Simulation summary

molybdenum nitride (MoN) in P6$_3$/mmc, no. 194, (11-20) in-plane biaxial strain of -0.5% / r²SCAN / average volume per atom 10 Å³/atom; vs observed: unstrained MoN (P63mc): volume 10.01 Å³/atom (diffraction)
strontium zirconium titanium nitride (Sr$_2$ZrTiN$_4$) in P4mm, no. 99 / PET-MAD-S 1.6 (machine-learned potential) / average volume per atom 16 Å³/atom
η2-AlCu, (001) in-plane biaxial strain of +2.25% / GGA-PBEsol / average volume per atom 14 Å³/atom; vs observed: unstrained AlCu (C2/m): volume 14.03 Å³/atom (diffraction)
strontium gold phosphide (SrAuP) in I-4m2, no. 119 / LDA / average volume per atom 22 Å³/atom
Co-Zn compound CoZn in P4/mmm, no. 123 / r²SCAN (remark: doubtful: it relaxed to a cell whose proportions differ from the given one's by over 8%) / average volume per atom 12 Å³/atom
YAB (YAl3B4O12) in R32, at 4 GPa / HSE / average volume per atom 9 Å³/atom; vs observed: YAl3B4O12 (R32) at ambient pressure: volume 9.02 Å³/atom (diffraction)
Hf-Zr-Fe compound Hf$_3$ZrFe$_4$ in I4/mmm, no. 139, I4/mmm ordering, 50% unlike pairs / r²SCAN / average volume per atom 15 Å³/atom
C$_{13}$H$_9$NSe in P2$_1$2$_1$2$_1$, no. 19, at a pressure of 4 GPa / r2SCAN+D3(BJ) / average volume per atom 9 Å³/atom; vs observed: C13H9NSe (P212121) at ambient pressure: volume 10.91 Å³/atom (163 K, diffraction)
niobium vanadium oxide (NbVO$_4$) in Pmc2$_1$, no. 26 / HSEsol / average volume per atom 12 Å³/atom
Co-In compound CoIn$_4$ in Im-3m, no. 229 / LDA / average volume per atom 21 Å³/atom
C$_5$H$_{12}$Cl$_2$N$_4$OZn in P-1, no. 2, at a pressure of 6 GPa / rVV10 / average volume per atom 8 Å³/atom; vs observed: C5H12Cl2N4OZn (P-1) at ambient pressure: volume 11.14 Å³/atom (100 K, diffraction)
Zr-Ta-V compound ZrTaV$_4$ in I-4m2, no. 119 / PET-OMAD-S (machine-learned potential) / average volume per atom 15 Å³/atom
Ni5Ge in Cmme, spins alternating (110) planes / r²SCAN / average volume per atom 11 Å³/atom
sodium copper chloride (Na$_4$CuCl$_5$) in R3m, no. 160 / r²SCAN / average volume per atom 27 Å³/atom
Fe-Co-Ni compound FeCoNi$_2$ in I4/mmm, no. 139, (001) in-plane biaxial strain of -1.2% / optPBE-vdW / average volume per atom 11 Å³/atom
sodium iridium fluoride (Na$_2$IrF$_6$) in P-31m, no. 162, (0001) in-plane biaxial strain of -0.5% / MACE-MPA-0 (machine-learned potential) / average volume per atom 14 Å³/atom
MnNi6Sn in P4/mmm / GGA-PBEsol / average volume per atom 12 Å³/atom
V3Co2Ga3 in P-62m / PET-OMat-S (machine-learned potential) / average volume per atom 13 Å³/atom
CdAl4P4S in R3m / PET-OMat-S (machine-learned potential) / average volume per atom 22 Å³/atom
copper palladium antimonide (CuPd$_6$Sb$_2$) in P-62m, no. 189 / SG4 / average volume per atom 16 Å³/atom
C$_6$H$_8$I$_4$Hg$_2$N$_2$ in P-1, no. 2, at a pressure of 4 GPa / PET-OMat-S+D3(BJ) (machine-learned potential) / average volume per atom 14 Å³/atom
Ca5Bi2OSe in P4/mmm / MACE-MPA-0 (machine-learned potential) / average volume per atom 28 Å³/atom
PuNi5 in P6/mmm, +1% biaxial strain in the (0001) plane / r²SCAN (remark: doubtful) / average volume per atom 14 Å³/atom; vs observed: unstrained PuNi5 (P6/mmm): volume 13.62 Å³/atom (diffraction)
C$_{10}$H$_{12}$N$_4$O$_5$S in P1, no. 1 / MACE-MPA-0+D3(BJ) (machine-learned potential) / average volume per atom 10 Å³/atom; vs observed: volume 9.57 Å³/atom (293 K, diffraction)
titanium oxide (Ti$_6$O) in P-31c, no. 163, (0001) in-plane biaxial strain of -2% / GGA-PBEsol / average volume per atom 14 Å³/atom; vs observed: unstrained Ti6O (P-31c): volume 15.49 Å³/atom (diffraction)
ZrNbMo$_2$Cr$_4$C$_4$ in I4mm, no. 107 / PET-OMAD-S (machine-learned potential) / average volume per atom 11 Å³/atom
C$_2$H$_6$N$_4$O$_2$ in P2$_1$/c, no. 14 / rVV10 / average volume per atom 8 Å³/atom; vs observed: volume 8.79 Å³/atom (293 K, diffraction)
tetragonal Zn$_3$P$_2$, under uniaxial strain of -2.4% in the [001] direction / GGA-PBEsol / average volume per atom 18 Å³/atom; vs observed: unstrained Zn3P2 (P42/nmc): volume 18.59 Å³/atom (diffraction)
Sr3SnTe4 in Pmm2, -1% uniaxial strain along [001] / r²SCAN / average volume per atom 37 Å³/atom
ZrTa$_2$SiC$_4$ in R3m, no. 160 / r²SCAN / average volume per atom 11 Å³/atom
Ti-Ru-Al compound TiRu$_5$Al$_4$ in P4/mmm, no. 123, at a pressure of 2.5 GPa / GGA-PBEsol / average volume per atom 13 Å³/atom
RbLiH2Br2Cl2 in C2, +1.2% uniaxial strain along [010] / r²SCAN / average volume per atom 26 Å³/atom